DFT results

Sr2ZrSnO6 (C2/m) by DFT (PBEsol) → elastic Debye temperature θ$_{D}$ 507.6 K
tetragonal perovskite SrSnO$_{3}$, (001) biaxial strain, ε = +3% by DFT (r2SCAN) → volume per atom 13.9 Å^3/atom; vs experiment: unstrained SrSnO3 (Pnma): volume 13.07 Å³/atom (diffraction)
La4Ti3O12 (R-3), +0.8% biaxial strain in the (0001) plane by hybrid DFT (HSE06) → calculated band gap E$_{g}$ 4.46 eV; vs experiment: unstrained La4Ti3O12 (R-3): band gap 3.9 eV (powder, diffuse reflectance)
CuSiO3 (Pmma), -1.6% biaxial strain in the (001) plane by r2SCAN+D3(BJ) (remark: not the ground state) → longest Si–neighbour distance in the first coordination sphere 1.654 Å, ε$_{⊥}$ (normal to the (001) plane) 2.144 %
C$_{18}$H$_{14}$N$_{2}$S$_{4}$ (P2$_{1}$/c, #14), +1% equibiaxial strain in (100), other strain components zero by rVV10 (remark: doubtful) → average electron effective mass 3.02 mₑ
Mn$_{2}$FePb$_{3}$ (Cmmm, #65) by DFT (LDA) → bulk modulus 112 GPa
Sc5RuAg4 (P4/mmm) by PET-OMat-S (machine-learned potential) → heat of formation -0.37 eV atom⁻¹
C18H10Br2N2 (P21/c) by rVV10 → volume per atom 10.5 Å^3/atom
CaVCrB$_{6}$ (Imm2, #44), (001) biaxial strain, ε = -1.6% by DFT (PBEsol) → DOS within ~0.2 eV of E$_{F}$ 0.359 states/eV per atom, E$_{strain}$ 6.663 meV per atom, mean in-plane normal stress in the tension-positive convention -7.370 GPa
Li$_{4}$CdN$_{2}$ (C2/m, #12) by DFT (PBEsol) (remark: doubtful: it relaxed to a cell whose proportions differ from the given one's by over 8%) → calculated band gap E$_{g}$ 0.59 eV
CrGaB$_{2}$O$_{6}$ (R$\bar{3}$, #148), uud spin arrangement by DFT (LDA) → calculated band gap E$_{g}$ 1.94 eV
Rh2CoGe (I4/mmm), on the lattice of Rh2CoPb by DFT (PBEsol) → DOS within ~0.2 eV of E$_{F}$ 1.215 states/eV per atom, average Fermi velocity 2.345 10⁵ m/s, electron spin polarization in an energy window around E$_{F}$ -55.51 %, maximum spin magnetic moment on a single atom 1.890 Bohr magnetons
Cu$_{2}$ZnZrSSe$_{3}$ (P1, #1) by PET-MAD-S 1.6 (machine-learned potential) → Hill-averaged shear modulus G$_{H}$ 16.99 GPa, E$_{VRH}$ 47.01 GPa, ν$_{VRH}$ 0.383, longitudinal acoustic velocity (polycrystalline average) 4.166 km/s, transverse sound velocity v$_{t}$ of the polycrystalline aggregate 1.812 km/s, elastic Debye temperature θ$_{D}$ 216.9 K
MnFeCo$_{20}$Cu$_{2}$ (Amm2, #38) by DFT (PBEsol) (remark: doubtful) → ρ$_{calc}$ 9.359 g cm⁻³, avg. NN distance r$_{NN}$ 2.425 Å, a-axis length 11.94 Å, cell length b 4.930 Å, c 8.541 Å, average nearest-neighbor distance at the 12-coordinate Cu site 2.471 Å
PbSi$_{3}$CGe$_{3}$ (P3m1, #156) by GFN1-xTB (tight binding) (remark: without LO-TO splitting) → highest phonon wavenumber at q = 0 (without LO–TO splitting) 737 cm⁻¹
CaLaPd$_{2}$As$_{2}$ (P$\bar{3}$m1, #164), (0001) biaxial strain, ε = -2.25% by hybrid DFT (HSE06) → DOS within ~0.2 eV of E$_{F}$ 0.179 states/eV per atom
CoPtPdCu (P4mm, #99), parallel magnetic moments by rev-vdW-DF2 → volume per atom 13.3 Å^3/atom
HgZnSeTe (P1, #1), P1 configuration, 58% heteroatomic pairs by hybrid DFT (HSE06) → ΔE vs. Cc order 7.845 meV per atom
TiNbCo$_{2}$Cu (Pmc2$_{1}$, #26) by optPBE-vdW → DOS within ~0.4 eV of E$_{F}$ 0.863 states/eV per atom
Fe$_{7}$Ni (Pmmm, #47), (100) biaxial strain, ε = -2% by EAM (force field) → volume per atom 11.3 Å^3/atom
Sb3AsTe3 (R-3m) by r2SCAN+D3(BJ) → volume per atom 30.4 Å^3/atom
SnGe$_{6}$Se$_{3}$Te$_{4}$ (R3m, #160), (0001) biaxial strain, ε = +0.75% by r2SCAN+rVV10 → calculated band gap E$_{g}$ 0.33 eV
Ga$_{5}$Al$_{3}$PSb$_{7}$ (Pmm2, #25) by r2SCAN50 → calculated band gap E$_{g}$ 2.83 eV
SrFe$_{2}$O$_{6}$ (P6$_{3}$/mcm, #193) by DFT (r2SCAN) (remark: not the ground state) → elastic Debye temperature θ$_{D}$ 477.4 K
ZnI2, sheet by DFT (r2SCAN) → average in-plane Young's modulus of the sheet 25.00 N/m
Hf$_{2}$Ti$_{2}$Cu$_{3}$ (P3m1, #156) by DFT (r2SCAN) → ρ$_{calc}$ 9.665 g cm⁻³, avg. NN distance r$_{NN}$ 2.600 Å, a-axis length 4.973 Å, c 5.162 Å, d$_{avg}$ (Hf site to first-shell neighbours) 2.974 Å
MnNi$_{5}$ (P$\bar{6}$2m, #189) by HSE12s → calculated band gap E$_{g}$ 0.00 eV
ScPdNiGa (F$\bar{4}$3m, #216) by DFT (r2SCAN) → heat of formation -0.70 eV atom⁻¹
Sr2Cu2SnSe5 (C2/m) by DFT (r2SCAN) → DOS within ~0.2 eV of E$_{F}$ 0.226 states/eV per atom
Ni$_{3}$FeS$_{4}$ (I$\bar{4}$2m, #121) by hybrid DFT (HSE06) (remark: doubtful: it includes the strain energy of another functional's geometry) → heat of formation -0.09 eV atom⁻¹
CeOBiS$_{2}$ (P4/nmm, #129) by rev-vdW-DF2 → a-axis length 3.995 Å, c 13.47 Å, ρ$_{calc}$ 6.633 g cm⁻³, avg. NN distance r$_{NN}$ 2.547 Å; vs experiment: a = 4.019, c = 13.573 Å (single crystal, 293 K, single-crystal X-ray diffraction)
ordered Sc$_{4.5}$Al$_{1.5}$N (P$\bar{3}$m1, #164), +3% equibiaxial strain in (0001), other strain components zero by MACE-MPA-0 (machine-learned potential) → E$_{strain}$ 20.79 meV per atom, mean in-plane normal stress in the tension-positive convention 5.576 GPa